Q: What does HSE06 give for α-cesium chloride?
A: The calculated minimum direct band gap is 6.66 eV and the calculated electronic band gap Eg with SOC included is 6.60 eV.
When it is measured, the band gap is 8.2 eV and the band gap is 8.3 eV.

Q: What does HSE06 give for La2GeAt2 (R-3m)?
A: The calculated minimum direct band gap is 0.74 eV, the calculated electronic band gap Eg with SOC included is 0.37 eV and the calculated minimum vertical band gap in the presence of SOC is 0.64 eV.

Q: What does HSE06 give for C5H2N4 (Pca2_1)?
A: The calculated minimum direct band gap is 3.41 eV and the calculated electronic band gap Eg with SOC included is 3.41 eV.

Task: estimate the HSE06 result for Cu3Ba2F10 (C2/m).
Answer: calculated minimum direct band gap 3.61 eV

Task: estimate the HSE06 result for pyrite-type platinum diphosphide (Pa-3).
Answer: calculated minimum direct band gap 2.12 eV, calculated electronic band gap Eg with SOC included 1.68 eV and calculated minimum vertical band gap in the presence of SOC 2.16 eV

Task: estimate the HSE06 result for ordered In1.5Al0.5O3 (R-3).
Answer: calculated minimum direct band gap 3.49 eV and calculated electronic band gap Eg with SOC included 3.34 eV

Task: estimate the HSE06 result for lithium yttrium borate (P2_1/c).
Answer: calculated minimum direct band gap 6.59 eV and calculated electronic band gap Eg with SOC included 6.59 eV

Q: What does r²SCAN+rVV10 give for RuAg2SrCl8 (P-1)?
A: The calculated minimum direct band gap is 0.38 eV.

Q: What does r²SCAN give for Ba2GeO4 (P21/m)?
A: The calculated minimum direct band gap is 4.63 eV.

Q: What does r²SCAN+rVV10 give for CeLa2K3Se6 (C2/m)?
A: The calculated minimum direct band gap is 1.04 eV.

Task: estimate the HSE06 result for C2H5ClZn (Pbca).
Answer: calculated minimum direct band gap 4.83 eV and calculated electronic band gap Eg with SOC included 4.78 eV

Task: estimate the HSE06 result for C6H12O2N2 (P-1).
Answer: calculated minimum direct band gap 6.17 eV and calculated electronic band gap Eg with SOC included 6.01 eV

Task: estimate the r²SCAN result for PdCu2F6 (C2/c).
Answer: calculated minimum direct band gap 0.85 eV

Q: What does HSE06 give for LaK2IO6 (Fm-3m)?
A: The calculated minimum direct band gap is 4.36 eV, the calculated electronic band gap Eg with SOC included is 4.34 eV and the calculated minimum vertical band gap in the presence of SOC is 4.37 eV.

Task: estimate the r²SCAN+U+rVV10 result for Li2Ni(CO3)2·4H2O (P2_1/c).
Answer: calculated minimum direct band gap 4.80 eV

Q: What does r²SCAN give for ScCuCaSe3 (Cmcm)?
A: The calculated minimum direct band gap is 1.13 eV.

Task: estimate the HSE06 result for Ti3Se4 (C2/m).
Answer: calculated minimum direct band gap 0.50 eV

Q: What does HSE06 give for C4H7O3N (Pc)?
A: The calculated minimum direct band gap is 6.84 eV and the calculated electronic band gap Eg with SOC included is 6.70 eV.

Task: estimate the HSE06 result for C9H9CrNO7 (Cc).
Answer: calculated minimum direct band gap 3.81 eV and calculated electronic band gap Eg with SOC included 3.80 eV

Task: estimate the HSE06 result for AlCsP2Se2S5 (C2).
Answer: calculated minimum direct band gap 3.25 eV and calculated electronic band gap Eg with SOC included 3.19 eV

Q: What does HSE06 give for CdAgTeBr (R3m)?
A: The calculated minimum direct band gap is 1.72 eV, the calculated electronic band gap Eg with SOC included is 1.43 eV and the calculated minimum vertical band gap in the presence of SOC is 1.43 eV.

Q: What does r²SCAN+rVV10 give for Ba2GeS4 (Ama2)?
A: The calculated minimum direct band gap is 3.16 eV.

Q: What does HSE06 give for cuspidine (Ca4Si2O7F2)?
A: The calculated minimum direct band gap is 6.55 eV and the calculated electronic band gap Eg with SOC included is 6.45 eV.

Task: estimate the HSE06 result for Ac2AsH2I (P-3m1).
Answer: calculated minimum direct band gap 2.30 eV, calculated electronic band gap Eg with SOC included 2.12 eV and calculated minimum vertical band gap in the presence of SOC 2.27 eV

Task: estimate the HSE06 result for YbH6P3O6 (C2/m).
Answer: calculated minimum direct band gap 4.82 eV

Task: estimate the HSE06 result for magnesium tellurite (Pnma).
Answer: calculated minimum direct band gap 4.79 eV, calculated electronic band gap Eg with SOC included 4.72 eV and calculated minimum vertical band gap in the presence of SOC 4.76 eV

Q: What does HSE06 give for monoclinic dysprosium oxide (remark: 4f levels left out)?
A: The calculated minimum direct band gap is 5.75 eV.
Measurements on Dy2O3 (Ia-3) find a band gap of 4.8 eV.

Q: What does HSE06 give for Cd2SrBaO2S2 (P3m1)?
A: The calculated minimum direct band gap is 3.04 eV and the calculated electronic band gap Eg with SOC included is 3.02 eV.

Task: estimate the HSE06 result for C20H12CuN2O4 (P2_1/c).
Answer: calculated minimum direct band gap 3.50 eV

Q: What does HSE06 give for PuCs4F7 (C2/m)?
A: The calculated minimum direct band gap is 3.27 eV.

Task: estimate the GW (G0W0@r²SCAN) result for BiCaO3 (R3).
Answer: calculated minimum direct band gap 3.49 eV, Z factor at the valence band edge 0.75, quasi-particle pole strength at the conduction band bottom 0.77, calculated electronic band gap Eg with SOC included 3.21 eV and calculated minimum vertical band gap in the presence of SOC 3.48 eV

Q: What does HSE06 give for Pu3CaCs2O12 (P-1)?
A: The calculated minimum direct band gap is 2.51 eV.